Calculated properties

Crystal  Symmetry  Functional  Remark  Result  experiment
Sn2TeSe6  C2/m, no. 12  HSE06  doubtful: it includes the strain energy of another functional's geometry  ΔEf -0.22 eV/atom  -
MgZr  P-3m1, no. 164  PBEsol  -  ρ0λ along c 21.75 10⁻¹⁶ Ω m²  -
NbN  Pm-3m, no. 221  PBEsol+DMFT  -  largest long-lived d-shell local moment in the paramagnetic state 0.139 Bohr magnetons; maximum equal-time d-shell moment 1.619 Bohr magnetons; mass enhancement factor 1.109  -
Ga2AlP2As  Cm, no. 8  GFN1-xTB (tight binding)  -  volume 22.4 Å^3/atom  -
Sn4PbGeS2Te4  Cm, no. 8  PET-OMat-S (machine-learned potential)  -  ΔEf -0.31 eV/atom  -
Ga6Se5S  P3m1, no. 156  PET-OMAD-S+D3(BJ) (machine-learned potential)  without LO-TO splitting  highest phonon wavenumber at q = 0 (without LO–TO splitting) 327 1/cm  -
TiSn3C4  P3m1  PET-MAD-S 1.6 (machine-learned potential)  -  ΔEf 0.48 eV/atom  -
SnS2  Fd-3m, no. 227  DD-r2SCANH  -  calculated direct gap Eg,dir 2.541 eV  SnS2 (P-3m1): smallest direct gap 2.88 eV (optical measurement)
SbGa3Se4TeS  Cm  PET-MAD-S 1.6 (machine-learned potential)  -  volume 28.1 Å^3/atom  -
TaAu2  P63/mmc, no. 194  LDA  doubtful: it includes the strain energy of another functional's geometry  ΔEf 0.07 eV/atom  -
AgAlO2  P63/mmc  PBEsol  -  ΔEf -2.06 eV/atom  -
CsRb2Cl3  P-3m1  N12  -  softest optical mode frequency at q = 0 (negative if unstable) 41.58 1/cm; average high-frequency dielectric constant 2.274; n_avg (long-wavelength limit, mean over directions) 1.508; ne − no 0.001  -